We ran MS2 on Ga₆HfSc [P4/mmm] (remark: doubtful) and found that its density of states within about 0.2 eV of the Fermi level is 0.241 states/eV per atom.

When CdCu₂SiSe₄ [I4̄2m] is calculated with DFT-HSE06 (remark: without LO-TO splitting), the top optical phonon is 423 cm⁻¹.

We ran B3LYP on SrInO6I [P312] (remark: without LO-TO splitting) and found that its top optical phonon is 688 cm⁻¹.

We ran PET-MAD-S 1.6 (machine-learned potential) on Pd2Cd5Au [Cmmm] and found that its volume is 18 Å³ per atom.

We ran DFT-PBEsol on Cu₃Au₄ [I4/mmm] and found that its lattice constant a is 2.917 Å, its lattice constant c is 24.00 Å, its density is 15.91 g/cm³ and its mean distance to the nearest neighbour is 2.588 Å.

We ran DFT-PBEsol on SnZnCdSe₄ [I4̄] (+2% isotropic strain within the (001) plane) (remark: without LO-TO splitting) and found that its top optical phonon is 233 cm⁻¹.

We ran HISS on Pb2CaSbBr2Cl [P4/mmm] and found that its elastic constant C33 is 74.96 GPa, its elastic constant C44 is 10.69 GPa, its Poisson's ratio (Hill average) is 0.308, its longitudinal speed of sound in a polycrystal is 3.177 km/s, its transverse speed of sound in a polycrystal is 1.673 km/s and its elastic Debye temperature is 171.8 K.

We ran DFT-r2SCAN on NbW₂Sb [P4₂/mmc] (using the Ta₂NbSb cell parameters) and found that its density of states within about 0.2 eV of the Fermi level is 0.565 states/eV per atom.

We ran GFN1-xTB (tight binding) on AlGa₄P₃As₂ [R3m] (-3% isotropic strain within the (101̄0) plane) and found that its energy relative to the unstrained cell is 16.96 meV/atom and its mean in-plane stress, positive in tension is -4.148 GPa.

We ran PET-OMAD-S (machine-learned potential) on GaZr₄GeC₂ [P6̄m2] and found that its lowest optical phonon at the zone centre (negative if imaginary) is 70.84 cm⁻¹.

When Li2ZnGeS2Se2 [C2] is calculated with DFT-r2SCAN, the density is 3.650 g/cm³, the mean distance to the nearest neighbour is 2.325 Å, the lattice constant a is 12.76 Å, the lattice constant b is 5.425 Å, the lattice constant c is 5.405 Å and the β of the conventional cell is 114.6 °.

When Ti₂SSeTe₂ [C2] (using the Sn₂SSeTe₂ cell parameters) is calculated with DFT-PBEsol, the mean distance to the nearest neighbour is 2.408 Å and the mean distance from the Ti site to its 4 nearest neighbours is 2.501 Å.

When pyrochlore Sc2Si2O7 [Fd-3m] is calculated with DFT-PBEsol, the volume is 9 Å³ per atom. Experimentally, Sc2Si2O7 (C2/m) has a volume of 11.47 Å³/atom (diffraction).

When TaNS [C2/m] is calculated with DFT-r2SCAN, the calculated smallest direct gap is 1.887 eV.

When CdMgSe₂ [P4̄m2] is calculated with DFT-r2SCAN (remark: without LO-TO splitting), the top optical phonon is 284 cm⁻¹.

We ran DFT-HSE06 on W₃Ta₂Mo [P4/mmm] and found that its calculated band gap is 0.0 eV.